zinc- and silicon-codoped wurtzite AlN, with 25% and 25% of cation sites occupied, respectively, stress-free, one quasi-random Al24Zn12Si12N48 cell / LDA (remark: not checked against measurements) / lattice constant a 3.074 angstrom / c 4.975 angstrom
Mg-substituted polar orthorhombic ZrO2 with Mg on 3.12% of cation sites and 1.56% of the O sites vacant to compensate it, (001) film at +2% biaxial strain, one quasi-random Zr31MgO63 cell / LDA (remark: not checked against measurements) / lattice constant a 5.307 angstrom / lattice parameter b 5.115 angstrom / c 4.977 angstrom
Tb-substituted polar orthorhombic HfO2 with Tb on 12.5% of cation sites and 3.12% of the O sites vacant to compensate it, stress-free, one quasi-random Hf28Tb4O62 cell / r2SCAN (remark: not checked against measurements) / lattice constant a 5.270 angstrom / lattice parameter b 5.074 angstrom / c 5.130 angstrom
polar orthorhombic (Pca21) ZrO2 with N on 3.12% of the anion sites and compensating vacancies on 1.56% of the O sites, (001) film at +2% biaxial strain, Zr32O61N2 cell / r²SCAN+rVV10 (remark: not checked against measurements) / lattice constant a 5.372 angstrom / lattice parameter b 5.166 angstrom / c 5.043 angstrom
θ-CuAl2 (I4/mcm) / r2SCAN / a 6.001 angstrom / lattice constant c 4.800 angstrom [experiment: a = 6.05, c = 4.88 Å (C16)]
L12 LaPd3 (Pm-3m) / RPBE / a 4.275 angstrom [experiment: a = 4.226 Å (295 K)]
rock-salt AlN doped with 33.3 at.% Lu (cation basis), stress-free, one quasi-random Al32Lu16N48 cell / LDA (remark: not checked against measurements) / lattice constant a 4.292 angstrom
75% Zr-substituted polar orthorhombic HfO2 (Pca21) with layer-by-layer dopant filling of adjacent cation planes normal to b, stress-free, Zr24Hf8O64 cell / HSE06 / lattice constant a 5.262 angstrom / lattice parameter b 5.052 angstrom / c 5.077 angstrom
hexagonal IrLi (P-6m2, no. 187) / PBEsol / a 2.637 angstrom / lattice constant c 4.3625 angstrom [experiment: a = 2.65, c = 4.399 Å (hexagonal, isostructural to LiRh (P-6m2), powder XRD)]
polar orthorhombic (Pca21) ZrO2 with La on 6.25% of the cation sites, compensating vacancies on 1.56% of the O sites and uncompensated vacancies on 3.12% of the O sites, stress-free, one quasi-random Zr30La2O61 cell / r2SCAN (remark: not checked against measurements) / lattice constant a 5.302 angstrom / lattice parameter b 5.098 angstrom / c 5.131 angstrom
polar orthorhombic (Pca21) Hf0.5Zr0.5O2 with Y on 12.5% of the cation sites and W on 6.25% of the cation sites, stress-free, one quasi-random Hf13Zr13Y4W2O64 cell / r2SCAN (remark: not checked against measurements) / lattice constant a 5.305 angstrom / lattice parameter b 5.084 angstrom / c 5.109 angstrom
RP-structured Sr4Ti3O10, (001) film at -3% biaxial strain, space group Cmce, the ideal Ruddlesden-Popper cell's axes a ≤ b / LDA (remark: not checked against measurements; the Ruddlesden-Popper cell can't hold tilts that may lower it) / a 3.734 angstrom / b 3.734 angstrom / lattice constant c 28.542 angstrom / cell volume divided by the number of formula units 198.93 Å3 / average M–X–M angle between connected octahedra 166.8 degrees
wurtzite-structure GaN with 12.5% cation-site occupancy by silicon and 4.17% charge-compensating metal-site vacancies, stress-free, one quasi-random Ga40Si6N48 cell / r2SCAN (remark: not checked against measurements) / lattice constant a 3.155 angstrom / c 5.131 angstrom
layered hexagonal (held flat) ZnO with uncompensated vacancies on 2.08% of the O sites, stress-free, Zn48O47 cell / r2SCAN (remark: not checked against measurements) / lattice constant a 3.406 angstrom / c 4.482 angstrom
wurtzite GaN with Gd on 16.7% of the cation sites, (0001) film at 0% biaxial strain, one quasi-random Ga40Gd8N48 cell / r2SCAN (remark: not checked against measurements) / lattice constant a 3.298 angstrom / c 5.280 angstrom
Ga0.75Sc0.25N (wurtzite), Al content 25% of cation sites, stress-free, one quasi-random Ga24Sc12Al12N48 cell / HSE06 (remark: not checked against measurements) / lattice constant a 3.256 angstrom / c 5.134 angstrom